First-principles data

WZ indium monoarsenide, +1% [0001] uniaxial strain; HSE06 hybrid DFT; theoretical minimum direct band gap: 0.400 eV; ΔE vs. the undeformed cell: 0.868 meV/atom; applied uniaxial stress (σ > 0 for tension): 1.037 GPa; vs experiment: InAs (wurtzite, P63mc): band gap = 0.48 eV (nanostructure, 10 K, polarized photocurrent spectroscopy)
AlIn2N2P [P3m1]; GGA-PBEsol; near-Fermi-level density of states (DOS, window half-width ≈ 0.2 eV): 0.130 states/eV per atom
Au6InGe [Cmmm]; GGA-PBEsol; atomic volume: 18.0 Å³ per atom
VPt4Se8Te2 [P3m1]; optB88-vdW; near-Fermi-level density of states (DOS, window half-width ≈ 0.4 eV): 0.419 states/eV per atom; DOS spin polarization near EF: 36.91 %; max. atomic spin moment ms: 1.662 Bohr magnetons
cinnabar (HgS) [P3221], at 1.5 GPa; PBEsol+D3(BJ); theoretical minimum direct band gap: 1.306 eV; vs experiment: HgS (hexagonal, P3121) at ambient pressure: band gap = 2.0 eV (300 K)
CsMoSO6 [P312]; GGA-PBEsol; near-Fermi-level density of states (DOS, window half-width ≈ 0.2 eV): 0.255 states/eV per atom; DOS spin polarization near EF: 11.74 %; max. atomic spin moment ms: 0.155 Bohr magnetons
HfMoZr4N6 [Pm], uniaxial [001] strain of +2.4%, laterally clamped; r2SCAN meta-GGA; mean nearest-neighbor separation: 2.248 Å; shortest Zr–neighbor distance in the first coordination shell: 2.249 Å; d_max from Zr to its first coordination shell: 2.387 Å
lithium metatantalate [Pnma]; GGA-PBEsol (remark: doubtful); directionally averaged hole effective mass (harmonic mean): 2.512 m₀
YRu4Sn6 [I-42m]; PET-OMat-S (machine-learned potential); E_form: -0.28 eV/atom
barium metastannate [R-3]; HSE06 hybrid DFT; a-axis lattice constant: 5.682 Å; c lattice constant: 17.31 Å; mass per unit volume: 6.257 g cm⁻³; mean nearest-neighbor separation: 2.170 Å; shortest Ba–neighbor distance in the first coordination shell: 2.542 Å; d_max from Ba to its first coordination shell: 2.890 Å; vs experiment: BaSnO3 (Pm-3m): density = 7.238 g/cm³
Mn3Sn2O2 [R-3m]; SCAN; magnetic moment per atom: 1.49 μ_B/atom
Cr4Cu2CN [Pmm2], -1.5% uniaxial strain along [001]; GGA-PBEsol; magnetic moment per atom: 0.01 μ_B/atom
TiCo5 [Cm], +1.5% equibiaxial strain in (010), other strain components zero; GGA-PBEsol; near-Fermi-level density of states (DOS, window half-width ≈ 0.2 eV): 0.987 states/eV per atom; DOS spin polarization near EF: -29.17 %; max. atomic spin moment ms: 1.342 Bohr magnetons; ΔE vs. the undeformed cell: 7.442 meV/atom; mean in-plane stress σ∥ (positive = tensile): 6.938 GPa
C14H8Se2 [P21/c], +1% (100) biaxial strain; DFT-LDA; CBM effective mass: 2.19 m₀
SrZrTeO6 [P312], P = 6 GPa; DFT-LDA; theoretical bandgap energy: 2.89 eV
SrMg2Cu2 [I4/mmm]; GGA-PBEsol; mass per unit volume: 4.074 g cm⁻³; mean nearest-neighbor separation: 2.725 Å; a-axis lattice constant: 4.276 Å; c lattice constant: 11.74 Å; Cu-site bond length averaged over the 5 nearest neighbours: 2.681 Å
CB4Cl6O [R3m], P = 1 GPa; evGW0@PBEsol; theoretical bandgap energy: 7.04 eV
Sc2TiO3 [P-3m1]; TM (remark: doubtful: it includes the strain energy of another functional's geometry); E_form: -2.81 eV/atom
FePt3Zn2 [P4/mmm]; GGA-PBEsol; near-Fermi-level density of states (DOS, window half-width ≈ 0.2 eV): 0.650 states/eV per atom; DOS spin polarization near EF: -52.59 %; max. atomic spin moment ms: 3.144 Bohr magnetons
Al4BP5 [R3m]; r2SCAN+SOC; E_form: -0.52 eV/atom
BaEr2NiO5 [Immm]; PBEsol+SOC; magnetic moment per atom: 0.76 μ_B/atom
MoCo7 [P-6m2]; GGA-PBEsol (remark: without LO-TO splitting); top zone-centre optical mode: 299 1/cm
Sn5SSe3Te [I4mm], -1% [001] uniaxial strain; HSE06 hybrid DFT; a-axis lattice constant: 4.279 Å; c lattice constant: 30.38 Å; mass per unit volume: 5.911 g cm⁻³; mean nearest-neighbor separation: 2.825 Å; shortest Te–neighbor distance in the first coordination shell: 3.032 Å; d_max from Te to its first coordination shell: 3.277 Å
FeNi6Ge [P4/mmm], -0.8% uniaxial strain along [001]; DFT-LDA; magnetic moment per atom: 0.64 μ_B/atom